formula, space group, case, expt., functional, remark, highest optical phonon frequency at Γ [cm-1]
intermetallic Ni2SnBi, "P-6m2, No. 187", -, -, MACE-MPA-0 (machine-learned potential), without LO-TO splitting, 207
VHf2NbO8 (vanadium hafnium niobium oxide), "Cmm2, No. 35", -, -, MACE-MPA-0 (machine-learned potential), without LO-TO splitting, 746
ordered Si0.5Ge0.5, "Ama2, No. 40", "+2% uniaxial strain along [010], other dimensions held", "Si0.5Ge0.5 (diamond-type random alloy, Fd-3m): highest zone-centre phonon = 490 cm⁻¹ (film, 300 K, Raman scattering)", GFN1-xTB (tight binding), without LO-TO splitting, 410
P, Cmce, -, "highest zone-centre phonon = 467 cm⁻¹ (orthorhombic A17 black phosphorus, Raman)", LDA, without LO-TO splitting, 456
Ru3Rh, Pm-3m, -, -, PBEsol, without LO-TO splitting, 182
KZnLaH6, P3m1, +1.5% shear strain between [0001] and [1-100], -, PBEsol, without LO-TO splitting, 1306
TlSe-type indium monotelluride, -, -, -, PET-OMAD-S (machine-learned potential), without LO-TO splitting, 182
TlBPAs, "R3m, No. 160", on the lattice of InBPAs, -, PBEsol, without LO-TO splitting, 730
W2Mo2S7Se, "Cm, No. 8", -, -, MACE-MPA-0+D3(BJ) (machine-learned potential), without LO-TO splitting, 462
ordered Sn0.5Ge0.5, "F-43m, No. 216", at 4 GPa, -, PBEsol, without LO-TO splitting, 248
gallium nitride, "Fmm2, No. 42", at 1.5 GPa, GaN (F-43m) at ambient pressure: highest zone-centre phonon = 552 cm⁻¹, GFN1-xTB (tight binding), doubtful: it relaxed to a cell whose proportions differ from the given one's by over 8%; without LO-TO splitting, 530
LiBSe2, "Cm, No. 8", -, -, PBEsol, without LO-TO splitting, 813
ScGa2Al3N6 (scandium gallium aluminum nitride), "P3m1, No. 156", -, -, MACE-MPA-0 (machine-learned potential), without LO-TO splitting, 778
In3P2As, "P3m1, No. 156", +0.75% biaxial strain in the (0001) plane, -, PET-OMat-S+D3(BJ) (machine-learned potential), without LO-TO splitting, 318
silver diphosphide, "P21/c, No. 14", +4.5% shear strain between [001] and [010], -, SevenNet-0 (machine-learned potential), without LO-TO splitting, 348
wurtzite aluminum antimonide, -, -, AlSb (F-43m): highest zone-centre phonon = 319 cm⁻¹ (infrared reststrahlen reflectivity), PBEsol, without LO-TO splitting, 319
aluminum niobate, "Pnc2, No. 30", -, -, r²SCAN, without LO-TO splitting, 883
InGa3Se4, P3m1, -, -, PBE+D3(BJ), without LO-TO splitting, 303
intermetallic TaMo7, "C2/m, No. 12", -, -, MACE-MPA-0 (machine-learned potential), without LO-TO splitting, 244
Si3C, "P-4m2, No. 115", "+3.6% biaxial strain in the (001) plane, other dimensions held", -, SevenNet-0 (machine-learned potential), doubtful: it relaxed to a cell whose proportions differ from the given one's by over 8%; without LO-TO splitting, 571
Cd2PCl, P3m1, on the lattice of Cd2AsCl, -, PET-OMat-S (machine-learned potential), without LO-TO splitting, 288
Sn3PbO4 (tin lead oxide), -, "sheet, -1.6% uniaxial strain in its plane, at right angles to a shortest lattice vector", -, PBEsol, without LO-TO splitting, 532
Pb7C3Ge4, "R3m, No. 160", -, -, PET-MAD-S 1.6 (machine-learned potential), without LO-TO splitting, 468
BAlN2, "P3m1, No. 156", -, -, PBEsol, without LO-TO splitting, 1020
rock-salt AgF, Fm-3m, +2.4% uniaxial strain along [001], "unstrained AgF (NaCl structure, Fm-3m): zone-centre TO phonon = 5.1 THz", LDA, without LO-TO splitting, 232
Mg2LaTe3F, "P-6m2, No. 187", "+2.4% biaxial strain in the (0001) plane, other dimensions held", -, PBEsol, without LO-TO splitting, 268
TlAu3O2, P-3m1, -, -, MACE-MPA-0 (machine-learned potential), doubtful: it relaxed to a cell whose proportions differ from the given one's by over 8%; without LO-TO splitting, 542
PtMn, P4/mmm, -, -, CHGNet 0.3.0 (machine-learned potential), not the ground state; doubtful: it relaxed to a cell whose proportions differ from the given one's by over 8%; without LO-TO splitting, 134
intermetallic RuAl2, "I4/mmm, No. 139", at 4 GPa, -, MACE-MPA-0 (machine-learned potential), without LO-TO splitting, 437
ordered In0.5Al0.5Sb, "P3m1, No. 156", -, -, PBEsol, without LO-TO splitting, 305
rock-salt strontium telluride, -, -, -, PBE+D3, without LO-TO splitting, 120
V2Ni, Fm-3m, -, -, PBE, without LO-TO splitting, 226